According to r²SCAN+rVV10, Cs2PtC2 (P-3m1) has a volume of 28.6 Å³/atom. Experimentally, it has a volume of 28.71 Å³/atom (diffraction).
At the LDA level, MgPb2S2Se (Immm) (-1.2% biaxial strain in the (001) plane) shows a volume of 22.7 Å³/atom.